Computed values

Formula, Symmetry, lab value, Method, Remark, Result
face-centered cubic Y, -, "Y (P63/mmc): longitudinal speed of sound 4.3 km/s, transverse speed of sound 2.38 km/s (293 K), Debye temperature 256 K (calorimetric); Y (hcp, P63/mmc): Poisson's ratio 0.265 (production-grade metal)", PET-OMAD-S (machine-learned potential), -, VRH Poisson's ratio 0.238; v_L (polycrystal) 3.753 km s⁻¹; shear sound speed (polycrystalline) 2.200 km s⁻¹; Θ_D (elastic) 231.7 K
Ti7GaN2 (titanium gallium nitride), "Fm-3m, cubic", -, GGA-PBEsol, -, VRH Poisson's ratio 0.304; v_L (polycrystal) 7.329 km s⁻¹; shear sound speed (polycrystalline) 3.886 km s⁻¹; Θ_D (elastic) 539.7 K
intermetallic ScTaMo4, "F-43m, cubic", -, HSE06 hybrid DFT, -, VRH Poisson's ratio 0.337; v_L (polycrystal) 5.759 km s⁻¹; shear sound speed (polycrystalline) 2.858 km s⁻¹; Θ_D (elastic) 369.6 K
Rb2CaZnF6 (rubidium calcium zinc fluoride), "Fm-3m, cubic", -, GGA-PBEsol, -, VRH Poisson's ratio 0.297; v_L (polycrystal) 5.008 km s⁻¹; shear sound speed (polycrystalline) 2.692 km s⁻¹; Θ_D (elastic) 358.9 K
MgVI3Br, "C2/m, monoclinic", -, HSE06+D3(BJ), -, VRH Poisson's ratio 0.253
Li2CaSi (lithium calcium silicide), "F-43m, cubic", -, GGA-PBEsol, -, VRH Poisson's ratio 0.297; v_L (polycrystal) 5.826 km s⁻¹; shear sound speed (polycrystalline) 3.128 km s⁻¹; Θ_D (elastic) 387.9 K
intermetallic NaSrZnBi, "F-43m, cubic", -, GGA-PBEsol, -, VRH Poisson's ratio 0.257; v_L (polycrystal) 3.000 km s⁻¹; shear sound speed (polycrystalline) 1.716 km s⁻¹; Θ_D (elastic) 185.7 K
intermetallic Zr2ZnAl, "Pmmm, orthorhombic", -, GGA-PBEsol, -, VRH Poisson's ratio 0.322; v_L (polycrystal) 5.211 km s⁻¹; shear sound speed (polycrystalline) 2.672 km s⁻¹; Θ_D (elastic) 338.4 K
Mg2Sc6C (magnesium scandium carbide), "Fm-3m, cubic", -, GGA-PBEsol, -, VRH Poisson's ratio 0.308
intermetallic W2RuPt, "Cmmm, orthorhombic", -, GGA-PBEsol, -, VRH Poisson's ratio 0.282; v_L (polycrystal) 5.463 km s⁻¹; shear sound speed (polycrystalline) 3.011 km s⁻¹; Θ_D (elastic) 407.2 K
MgCdIn4O8 (magnesium cadmium indium oxide), "F-43m, cubic", -, GGA-PBEsol, -, VRH Poisson's ratio 0.338; v_L (polycrystal) 5.697 km s⁻¹; shear sound speed (polycrystalline) 2.819 km s⁻¹; Θ_D (elastic) 397.0 K
intermetallic BaLaZn2Sn2, "P-3m1, trigonal", -, GGA-PBEsol, -, VRH Poisson's ratio 0.237; v_L (polycrystal) 3.833 km s⁻¹; shear sound speed (polycrystalline) 2.250 km s⁻¹; Θ_D (elastic) 245.0 K
intermetallic Y2ZnIn, "Amm2, orthorhombic", -, GGA-PBEsol, -, VRH Poisson's ratio 0.265; v_L (polycrystal) 4.250 km s⁻¹; shear sound speed (polycrystalline) 2.404 km s⁻¹; Θ_D (elastic) 273.6 K
Ba2Ge (barium germanide), "Fm-3m, cubic", -, GGA-PBEsol, -, VRH Poisson's ratio 0.305; v_L (polycrystal) 2.773 km s⁻¹; shear sound speed (polycrystalline) 1.469 km s⁻¹; Θ_D (elastic) 142.4 K
VTiSi (vanadium titanium silicide), "I4/mmm, tetragonal", -, GGA-PBEsol, -, VRH Poisson's ratio 0.334
Fe5MoGe2 (iron molybdenum germanide), "P-4m2, tetragonal", -, GGA-PBEsol, -, VRH Poisson's ratio 0.319; v_L (polycrystal) 5.934 km s⁻¹; shear sound speed (polycrystalline) 3.057 km s⁻¹; Θ_D (elastic) 444.4 K
intermetallic Ba2SrAu, "Amm2, orthorhombic", -, GGA-PBEsol, -, VRH Poisson's ratio 0.273; v_L (polycrystal) 2.349 km s⁻¹; shear sound speed (polycrystalline) 1.312 km s⁻¹; Θ_D (elastic) 122.3 K
intermetallic CaRuNiGa2, "I-4m2, tetragonal", -, GGA-PBEsol, -, VRH Poisson's ratio 0.323; v_L (polycrystal) 4.707 km s⁻¹; shear sound speed (polycrystalline) 2.405 km s⁻¹; Θ_D (elastic) 311.2 K
Hf4N (hafnium nitride), "Pm-3m, cubic", -, GGA-PBEsol, -, VRH Poisson's ratio 0.261; v_L (polycrystal) 4.536 km s⁻¹; shear sound speed (polycrystalline) 2.581 km s⁻¹; Θ_D (elastic) 328.1 K
RbNa2P (rubidium sodium phosphide), "Fm-3m, cubic", -, GGA-PBEsol, doubtful: two programs disagree under PBEsol, VRH Poisson's ratio 0.304; v_L (polycrystal) 3.732 km s⁻¹; shear sound speed (polycrystalline) 1.981 km s⁻¹; Θ_D (elastic) 227.0 K
L12 TiAl3, -, "TiAl3 (I4/mmm): Poisson's ratio 0.16 (single crystal), Debye temperature 681 K (single crystal, 295 K, from elastic constants, ultrasonic velocities)", GGA-PBEsol, -, VRH Poisson's ratio 0.227; v_L (polycrystal) 7.801 km s⁻¹; shear sound speed (polycrystalline) 4.634 km s⁻¹; Θ_D (elastic) 614.0 K
Pd7Sn, Fm-3m, -, GGA-PBEsol, -, VRH Poisson's ratio 0.379; v_L (polycrystal) 4.673 km s⁻¹; shear sound speed (polycrystalline) 2.063 km s⁻¹; Θ_D (elastic) 280.5 K
intermetallic Pt2CuZn, "Cmmm, orthorhombic", -, GGA-PBEsol, -, VRH Poisson's ratio 0.354; v_L (polycrystal) 4.405 km s⁻¹; shear sound speed (polycrystalline) 2.096 km s⁻¹; Θ_D (elastic) 294.3 K
Ba2TiGeO6, Fm-3m, -, DFT-LDA, -, VRH Poisson's ratio 0.238; v_L (polycrystal) 7.267 km s⁻¹; shear sound speed (polycrystalline) 4.263 km s⁻¹; Θ_D (elastic) 615.3 K